Simulation summary

PBEsol gives hexagonal TaMoPt6 (space group P-6m2) a volume per atom of 15.2 A^3/atom. PBEsol predicts that orthorhombic La2NiZn (space group Amm2) (-1.5% biaxial strain parallel to (001)) has a volume per atom of 23.8 A^3/atom. rigid-ion Morse (force field) gives Al2O3 (space group C2/m) a volume per atom of 8.6 A^3/atom. In experiments on Al2O3 (R-3c), the volume is 8.53 Å³/atom (diffraction). r2SCAN predicts that orthorhombic In3P2N (space group Imm2) has a volume per atom of 21.9 A^3/atom.